First-principles data

At the r2SCAN level, Cd2Mg4S5Se in P3m1 (+3% shear strain between [11-20] and [0001]) shows an electron band mass of 0.27 m0.
According to r2SCAN, CoTa₂ in I4/mcm (+2% biaxial strain in the (110) plane) has a cell length a of 6.077 Å, a length of lattice vector c of 5.067 Å, a mass density of 14.95 g cm⁻³, an average nearest-neighbour interatomic distance of 2.582 Å, a shortest bond length from Co to its first coordination sphere of 2.533 Å and a maximum distance from Co to its first-shell neighbors of 2.637 Å. Experimentally, unstrained CoTa2 (I4/mcm) has a = 6.116, c = 4.969 Å (diffraction).
At the r²SCAN+D3(BJ) level, C₄H₅BrN₂O in P1̄ shows an atomic volume of 10.9 Å³ per atom. Experimentally, it has a volume of 11.53 Å³/atom (293 K, diffraction).
At the MACE-MPA-0 (machine-learned potential) level, CdRb₂GeTe₄ in I4̄2m (remark: without LO-TO splitting) shows a highest optical phonon frequency at Γ of 200 1/cm.
According to RPA@r²SCAN, PdF2 in Fm-3m has a heat of formation of -0.85 eV/atom. In experiments on PdF2 (P42/mnm), the formation enthalpy is -495 kJ/mol (at 298 K, by solution calorimetry).
At the PET-OMat-S (machine-learned potential) level, Sn₂Pt₂Y in I4/mmm shows a heat of formation of -0.63 eV/atom.
According to MACE-MPA-0 (machine-learned potential), B5PAs3Sb in R3m (+3% biaxial strain in the (10-10) plane) has an atomic volume of 14.8 Å³ per atom.
At the PBEsol level, Al₃NiSc₂ in R3̄m shows a near-Fermi-level density of states (DOS, window half-width ≈ 0.2 eV) of 0.769 states/eV per atom, a G_Hill of 71.83 GPa, a modulus of elasticity (Hill average) of 175.9 GPa, an elastic tensor component C11 of 203.1 GPa, an elastic tensor component C12 of 58.85 GPa and an elastic tensor component C13 of 54.68 GPa.